Within PET-OMAD-S (machine-learned potential), TaCu3 (space group #225) is found to have a min. optical phonon freq. at Γ (imag. as negative) of 153.1 cm^-1.
Within PET-OMat-S (machine-learned potential), Y6AlN7 (space group #139) is found to have a K0 of 151 GPa.
La2YNi9 (space group #166) was studied in r2SCAN, where its mean atomic volume equals 15 A^3/atom.
Within LDA, Tl2PdF3Br (space group Amm2) (remark: doubtful: it includes the strain energy of another functional's geometry) is found to have a formation energy from the elements of -1.4 eV atom⁻¹.
Li2InNiF8 (space group #65) (at 6 GPa) was studied in r2SCAN (remark: doubtful), where its directional harmonic mean hole mass ⟨1/mh*⟩⁻¹ equals 4.045 m_0.
Within r2SCAN, Al (space group R-3m) is found to have an elastic-constant Debye temperature TD of 466.2 K. Measurements on Al (fcc, Fm-3m) find a Debye temperature of 390 K (298 K).
Sr2Ni4Mg3Zn3 (space group Cmmm) was studied in r2SCAN, where its DOS near EF (about ±0.4 eV) equals 0.475 states/eV per atom.
Within PBEsol, MnIrCuZn (space group #216) (remark: not the ground state) is found to have a mean atomic volume of 13 A^3/atom.
Within HSE06, TiTaIrNi5 (space group #25) (-1.5% biaxial strain in the (010) plane, other dimensions held) is found to have a calculated bandgap energy of 0.0 eV.
Within r2SCAN, Ta6Pt7 (space group #166) is found to have a stiffness matrix element C33 of 463.5 GPa, a stiffness matrix element C44 of 32.29 GPa and an isotropic Poisson ratio (VRH) of 0.362.
KBaSb (space group #189) was studied in HSE06, where its formation energy from the elements equals -0.9 eV atom⁻¹.
kesterite CZTSe (space group #82) (+3% shear strain between [100] and [001]) was studied in PBEsol, where its energy relative to the unstrained structure equals 2.238 meV per atom and its shear stress τ equals 1.062 GPa.
Within optB88-vdW+SOC, L12 Fe3Ga (space group Pm-3m) (+2% uniaxial strain along [110], other dimensions held) is found to have a DOS near EF (about ±0.2 eV) of 0.555 states/eV per atom, a maximum spin magnetic moment on a single atom of 2.350 Bohr magnetons and a max. abs. orbital moment on a single atom of 0.065 Bohr magnetons. Experimentally, unstrained Fe3Ga (Fm-3m) has an ordered moment of 1.7 μB (for Fe).
PtN2O2 (space group #166) was studied in revTPSS, where its calculated bandgap energy equals 1.8 eV.
Within PBE0, strontium orthostannate (Sr2SnO4) (space group #14) (+0.8% uniaxial strain along [010]) is found to have a calculated minimum direct energy gap of 4.798 eV. As measured, unstrained Sr2SnO4 (Cmce) has an optical gap of 4.6 eV (roughly, at an unstated temperature, by optical absorption).
Within PBEsol, Ta3TiW2Pt2 (space group I4mm) is found to have a calculated bandgap energy of 0.0 eV.
Within PBEsol+DMFT, TiPt2S3Se3 (space group #8) is found to have a maximum dynamically screened moment of a d shell in the paramagnetic state of 0.000 Bohr magnetons, a max. d-shell μ_inst of 1.424 Bohr magnetons and a quasiparticle mass renormalisation of 1.003.
Within PET-OMat-S (machine-learned potential), Fe2Ga (space group #164) is found to have a K0 of 132 GPa.
CsCuBr2I (space group #139) was studied in GAM (remark: doubtful: the gap is so narrow that the bands may be inverted), where its electron band mass equals 0.76 m_0.
MgBeSnPbP4 (space group #39) was studied in PBEsol, where its formation energy from the elements equals -0.1 eV atom⁻¹.
Within TPSS, ordered Cs0.5K0.5AlPb (space group #99) (remark: doubtful: the k-mesh, or the interpolation on it, may be too coarse) is found to have a DOS near EF (about ±0.2 eV) of 0.146 states/eV per atom.
SnPb2O4 (space group Pmc21) was studied in HSE06, where its calculated bandgap energy equals 1.3 eV.
YAlPAs (space group Cm) was studied in r2SCAN, where its photon energy at which the absorption coefficient reaches 10 μm⁻¹ equals 1.791 eV, its 589 nm reflectivity equals 37.94 %, its index of refraction n for 589 nm light equals 4.068, its k at 589 nm equals 0.731, its index of refraction n for 193 nm light equals 1.626 and its k at 193 nm equals 2.318.
Within MACE-MPA-0 (machine-learned potential), Cs2HgSnS4 (space group C2) is found to have a formation energy from the elements of -0.7 eV atom⁻¹.